DFT results

Measurements on CaMoO4 (I41/a) find a highest zone-centre phonon of 877 cm⁻¹ (Raman spectroscopy). According to revPBE+D3, scheelite-type CaMoO4 (space group I41/a) (remark: without LO-TO splitting) has a highest optical phonon frequency at Γ of 871 cm⁻¹.
At the BEEF-vdW level, zirconium nickel tin half-Heusler shows a bulk modulus B of 117 GPa.
At the r2SCAN+rVV10 level, zircon-type yttrium orthophosphate shows a cohesive energy E_coh of 6.57 eV atom⁻¹.
According to evGW0, RbY(TeO₃)₂ (space group Pnma, #62) (on the r2SCAN structure) has a computed Eg (direct) of 5.62 eV.
At the r2SCAN+D3 level, monoclinic europium(III) phosphate shows a net magnetic moment μ of 1.00 μ_B/atom.
According to RPA, A15 Nb₃Pb (on the r2SCAN structure) has a cohesive energy E_coh of 5.97 eV atom⁻¹.
At the HISS level, CaMg₂Bi₂ (space group P3̄m1, #164) (on the r2SCAN+rVV10 structure) shows a computed Eg (direct) of 1.44 eV.
At the SCAN level, cubic aluminium phosphide shows an elastic stiffness constant C33 of 139 GPa, an elastic stiffness constant C44 of 67.7 GPa and an elastic stiffness constant C66 of 67.7 GPa.
As measured, BaMgF4 (Cmc21) has a volume of 14.44 Å³/atom (100 K, diffraction). At the DFT-HSE06 level, BaMgF₄ (barium magnesium fluoride) (space group Cmc2₁, #36) shows an atomic volume of 14.8 A^3/atom.
Experimentally, NaLuS2 (R-3m) has a volume of 21.49 Å³/atom (293 K, diffraction). According to DFT (LDA), NaLuS₂ (sodium lutetium sulfide) (space group R3̄m, #166) has an atomic volume of 20.3 A^3/atom.
At the RPBE level, IrAs₃ (iridium triarsenide) (space group Im3̄, #204) shows a formation enthalpy of -0.35 eV atom⁻¹.
Experiment gives NaCl (Fm-3m) a band gap of 8.8 eV (single crystal, approximate, from Wannier-Mott exciton series limit). At the DD-RSH-CAM level, halite (table salt) (on the r2SCAN structure) shows a computed Eg (direct) of 9.03 eV.
As measured, BiVO4 (Pbcn) has a volume of 13.51 Å³/atom (diffraction). At the r2SCAN0 level, tetragonal scheelite bismuth orthovanadate (space group I4₁/a, #88) shows an atomic volume of 12.5 A^3/atom.
In the lab, CoCO3 (R-3c) shows a volume of 9.39 Å³/atom (diffraction). According to DFT-PBE, CoCO3 (space group R-3c) has an atomic volume of 9.6 A^3/atom.
In experiments on La2Zr2O7 (Fd-3m), the formation enthalpy is -4102 kJ/mol (powder, 298 K, high-temperature oxide melt drop solution calorimetry). According to r2SCAN+D3, pyrochlore-type lanthanum zirconate has a formation enthalpy of -3.83 eV atom⁻¹.
At the B3LYP level, NaCrSi₂O₆ (space group C2/c, #15) shows a formation enthalpy of -2.78 eV atom⁻¹.
As measured, LiInTe2 (I-42d) has a band gap of 1.5 eV (tetragonal, direct). At the DFT-PBE level, chalcopyrite lithium indium telluride (space group I4̄2d, #122) shows a computed band gap of 1.39 eV.
Experimentally, LiCoO2 (R-3m) has a highest zone-centre phonon of 595 cm⁻¹ (rhombohedral layered, Raman spectroscopy). At the PBE0 level, layered LiCoO2 (space group R-3m) (remark: without LO-TO splitting) shows a highest optical phonon frequency at Γ of 633 cm⁻¹.
At the r2SCAN+D4 level, spinel manganese thiochromite shows a computed band gap of 1.44 eV.
When YbAgGe (P-62m) is measured, the C33 is 39.7 GPa (ZrNiAl type, single crystal, 4.2 K, ultrasonic phase comparison), the C44 is 34.4 GPa (ZrNiAl type, single crystal, 4.2 K, ultrasonic phase comparison) and the C66 is 25 GPa (ZrNiAl type, single crystal, 4.2 K, ultrasonic phase comparison). According to optB86b-vdW, YbAgGe (space group P6̄2m, #189) has an elastic stiffness constant C33 of 103 GPa, an elastic stiffness constant C44 of 51.9 GPa and an elastic stiffness constant C66 of 31.2 GPa.
At the PET-MAD (a learned potential that was trained on r2SCAN), at its own relaxed structure and not DFT's level, L21 Ru₂TiSi shows an atomic volume of 13.2 A^3/atom.
In experiments on HgCl2 (Pnma), the formation enthalpy is -0.7749 eV/atom (orthorhombic). According to DFT-PBE, HgCl₂ (mercury dichloride) (space group Pnma, #62) (remark: it relaxed far from the starting structure) has a formation enthalpy of -0.66 eV atom⁻¹.
According to revPBE, CsCl-type PdAl has an atomic volume of 14.8 A^3/atom.
At the DFT-r2SCAN level, InAlP₂ (space group I4̄2d, #122) shows an a-axis length of 5.688 Å.
When SiP (Cmc21) is measured, the band gap is 1.71 eV. According to HISS, orthorhombic silicon phosphide (on the r2SCAN+rVV10 structure) has a computed band gap of 2.15 eV.
At the DFT (LDA) level, Cr₃Ir (space group Pm3̄n, #223) shows a spin magnetic moment of Cr of 0.00 Bohr magnetons.
Experiment gives HfC (Fm-3m) a C44 of 180 GPa (B1 NaCl, 298 K). At the revTPSS level, rock-salt hafnium monocarbide (space group Fm3̄m, #225) shows an elastic stiffness constant C33 of 545 GPa, an elastic stiffness constant C44 of 172 GPa and an elastic stiffness constant C66 of 172 GPa.
Experiment gives NaBiO3 (R-3) a = 5.56, c = 16.02 Å (diffraction). According to r2SCAN0, ilmenite NaBiO3 (space group R-3) has an a-axis length of 5.520 Å and a c-axis length of 15.822 Å.
At the revPBE+D3 level, brownmillerite dicalcium ferrite shows an elastic stiffness constant C33 of 193 GPa, an elastic stiffness constant C44 of 58.3 GPa and an elastic stiffness constant C66 of 55.5 GPa.
As measured, MnNiSb (F-43m) has a Debye temperature of 312 K (bulk value, inelastic neutron scattering). At the r2SCAN+D3 level, half-Heusler MnNiSb (space group F4̄3m, #216) shows a speed of sound for longitudinal waves of 4.99 km s⁻¹, a transverse speed of sound of 2.74 km s⁻¹ and a θD of 355 K.
According to r2SCAN0, SrMgF₄ (strontium magnesium fluoride) (space group P2₁, #4) has an a-axis length of 7.430 Å, a b of 16.798 Å, a c-axis length of 7.764 Å and a lattice angle β of 105.01 degrees.
Experiment gives MnBr2 (P-3m1) a formation enthalpy of -92 kcal/mol (298 K, from Mn(s) and liquid Br2, evaluated from literature data). According to PBE+U, MnBr₂ (manganese dibromide) (space group P3̄m1, #164) has a formation enthalpy of -1.15 eV atom⁻¹.